DFT results

| Crystal | Space group | System | measured | Method | Remark | Result |
|---|---|---|---|---|---|---|
| Ga3NPAs | #156 | neutral H in an interstitial position, 48 atoms per supercell | - | r2SCAN+D3(BJ)-ATM | doubtful: the moment doesn't fit the electron count, so bands are partly filled on this k-mesh | total spin magnetic moment of the cell 0.556 μ_B; largest on-site spin moment 0.037 μ_B |
| YbRu2Ge2 | #139 | - | - | MGGAC | - | mean density of states in a window of roughly ±0.4 eV centred on E_F 0.503 states/eV per atom |
| Sr2BeP2 | #36 | neutral P-on-Be antisite, 30 atoms per supercell | - | PBEsol | - | mean density of states in a window of roughly ±0.4 eV centred on E_F 0.146 states/eV per atom |
| orthorhombic CuGeO3 | - | Pb substituting for Ge, on 1 of 8 sublattice sites | undoped CuGeO3 (Pmma): optical gap 3.5 eV (roughly, at an unstated temperature, from the absorption edge) | HSE06+D3(BJ) | not the ground state | calculated max. energy gap near E_F 2.212 eV; calculated energy gap between occupied and unoccupied states 2.212 eV; total spin magnetic moment of the cell 8 μ_B; largest on-site spin moment 0.777 μ_B |
| calciotantite (CaTa4O11) | - | Se substituting for O (site 3 of 3), on 1 of 22 sublattice sites | - | HSE06 | - | unit cell dimension a 6.207 angstrom; unit-cell edge length c 12.44 angstrom; average distance from the impurity site to the 2 nearest atoms 2.585 angstrom; atomic volume change ΔΩ/Ω_0 2.481 % |
| ZrSeTe | #186 | ultrathin sheet, thickness 1 layer | - | LDA | doubtful: it includes the strain energy of another functional's geometry | enthalpy of formation -1.08 eV/atom |
| La2Ir3Ga | #166 | Pd substituting for Ir, on 1 of 12 sublattice sites | - | PET-OMat-S (machine-learned potential) | - | substitution energy E_sub -0.24 eV |
| La2Zn4SnGe3 | #21 | Si substituting for Ge (4-fold site), on 1 of 9 sublattice sites | - | HSE06 | - | mean density of states in a window of roughly ±0.4 eV centred on E_F 0.308 states/eV per atom |
| CuAl4 | #139 | neutral O in an interstitial position, Al-rich case, periodic cell with 25 atoms | - | PBEsol | - | energy of formation -3.36 eV |
| Sr2CaIr | #62 | Co substituting for Ir, on 1 of 8 sublattice sites | - | PBEsol | - | mean density of states in a window of roughly ±0.4 eV centred on E_F 0.611 states/eV per atom |
| Si5CGe4 | #8 | In substituting for Si (site 4 of 5), on 1 of 20 sublattice sites | - | HSEsol | - | mean density of states in a window of roughly ±0.4 eV centred on E_F 0.094 states/eV per atom |
| Fe3Ni5 | #65 | - | - | PBEsol | - | enthalpy of formation -0.06 eV/atom |
| TiSn2TaS8 | P2/m | - | - | HSE06+D3(BJ) | doubtful: it includes the strain energy of another functional's geometry | enthalpy of formation -0.94 eV/atom |
| Hg4ZnS5 | #119 | (100) surface plane, 8.1 Å thick layer | - | PBEsol | - | average nearest-neighbor distance 2.412 angstrom; film thickness (nucleus to nucleus) 6.664 angstrom; shortest interatomic distance 2.282 angstrom |
| Cu2Zn3 | #43 | (100) surface plane, 8.7 Å thick layer | - | r²SCAN | - | work function 4.65 eV |
| BiSbAsP | P1 | - | - | PBEsol | - | mixing energy relative to BiSbAs2 and BiSbP2 in the Pm structure 5.383 meV atom⁻¹ |